First-principles data

Bi$_{2}$ClGdO$_{4}$ [P4/mmm, #123] (-2% equibiaxial strain in (001)) was studied in DFT (PBEsol), where its net magnetic moment equals 0.9 μB/atom. Within SOGGA, Heusler Co$_{2}$FeGe (-3% equibiaxial strain in (110)) is found to have a mean Fermi velocity of 2.258 10⁵ m/s, a spin polarisation near the Fermi level of -65.35 %, a largest spin moment on one atom of 2.678 μB, an energy relative to the unstrained cell of 26.74 meV/atom and a mean in-plane stress, positive in tension of -13.19 GPa. Within HSE06 hybrid DFT, As$_{3}$BiSe$_{6}$ [P2$_{1}$/m, #11] (-0.75% equibiaxial strain in (001)) is found to have a volume of 27 Å³/atom. Ag2CuF4 [Cmce] (+1% biaxial strain in the (001) plane) was studied in DFT (PBEsol), where its calculated band gap equals 0.6 eV. AlBGaP$_{3}$ [Imm2, #44] (in the InAlBP$_{3}$ lattice) was studied in HSE06 hybrid DFT, where its calculated smallest direct gap equals 1.851 eV. Within DFT (PBEsol), MoPt$_{4}$ [I4/m, #87] (ε$_{biax}$ = +2.4% in the (001) plane, all other strains zero) is found to have a density of states within about 0.2 eV of the Fermi level of 0.964 states/eV per atom, an energy relative to the unstrained cell of 32.36 meV/atom and a mean in-plane stress, positive in tension of 13.60 GPa. C$_{2}$H$_{3}$N [P2$_{1}$/c, #14] was studied in HSE06+D3(BJ) (remark: without LO-TO splitting), where its highest zone-center phonon frequency equals 3157 cm-1. When C2H3N (P21/c) is measured, the highest zone-centre phonon is 3000 cm⁻¹ (81 K, infrared transmission). Within DFT (PBEsol), InO$_{3}$Sn [P$\bar{3}$1m, #162] (remark: without LO-TO splitting) is found to have a highest zone-center phonon frequency of 683 cm-1. Nb$_{6}$Re [R$\bar{3}$, #148] was studied in PET-OMAD-S (machine-learned potential), where its bulk modulus equals 172 GPa. Within r2SCAN meta-GGA, CoFeIr$_{2}$ [Pmmn, #59] (+1% equibiaxial strain in (001)) (remark: doubtful) is found to have an energy relative to the unstrained cell of 3.723 meV/atom and a mean in-plane stress, positive in tension of 4.479 GPa. Within MACE-MPA-0 (machine-learned potential), GeOPt [Pca2$_{1}$, #29] (remark: without LO-TO splitting) is found to have a highest zone-center phonon frequency of 459 cm-1. Ga2Te5 [I4/m] was studied in optB88-vdW, where its mean electron effective mass equals 0.19 m_e. As$_{3}$Ba$_{2}$Mn$_{2}$PRh$_{2}$ [C2, #5] (under 1.5 GPa pressure) was studied in PET-MAD-S 1.6 (machine-learned potential), where its volume equals 20 Å³/atom. Within r2SCAN meta-GGA, RuV [Imma, #74] is found to have a density of states within about 0.2 eV of the Fermi level of 0.862 states/eV per atom and a mean Fermi velocity of 3.778 10⁵ m/s. CoHfScZn [P4mm, #99] (alternating spin-up and spin-down (100) planes) was studied in DFT (PBEsol) (remark: doubtful), where its largest spin moment on one atom equals 0.000 μB. Within DFT (PBEsol), CdSSe$_{2}$Te$_{3}$Zn$_{5}$ [Pm, #6] is found to have a volume of 25 Å³/atom. Se$_{8}$TaW$_{3}$ [Imm2, #44] (uniaxial strain ε = +1.5% along [100]) was studied in r²SCAN+D3(BJ), where its volume equals 21 Å³/atom. Within HLE17, thortveitite (O$_{7}$Sc$_{2}$Si$_{2}$) [C2/m, #12] (under 7.5 GPa pressure) is found to have a mean electron effective mass of 2.80 m_e. Within SevenNet-0 (machine-learned potential), Mn$_{3}$Se$_{4}$ [Fd$\bar{3}$m, #227] (in the Ni$_{3}$Se$_{4}$ lattice) is found to have a bulk modulus of 73 GPa. GeTe [P63/mmc] was studied in DFT (PBEsol), where its density of states within about 0.2 eV of the Fermi level equals 0.181 states/eV per atom, its mean Fermi velocity equals 6.530 10⁵ m/s, its shear modulus (Hill average) equals 28.33 GPa, its Young's modulus (Hill average) equals 71.99 GPa, its elastic constant C11 equals 71.89 GPa and its elastic constant C12 equals 32.85 GPa. In the lab, GeTe (R3m) shows a shear modulus of 23.4 GPa (ultrasonic pulse-echo time of flight) and a Young's modulus of 50.9 GPa (resonant ultrasound spectroscopy at room temperature). C$_{3}$N$_{3}$Nb$_{5}$Ta [P3m1, #156] was studied in r2SCAN meta-GGA, where its density of states within about 0.4 eV of the Fermi level equals 0.490 states/eV per atom. Within PET-OMat-S (machine-learned potential), MnNi$_{2}$P [P4/mmm, #123] is found to have a volume of 11 Å³/atom. B$_{3}$C$_{5}$U$_{4}$ [Pmm2, #25] (uniaxial strain ε = +2.4% along [100]) was studied in PET-MAD-S 1.6 (machine-learned potential), where its volume equals 12 Å³/atom. Within WC, Ca$_{2}$HfO$_{6}$Ti [I4/m, #87] (remark: doubtful) is found to have a hole mass (harmonic mean over directions) of 0.720 m_e.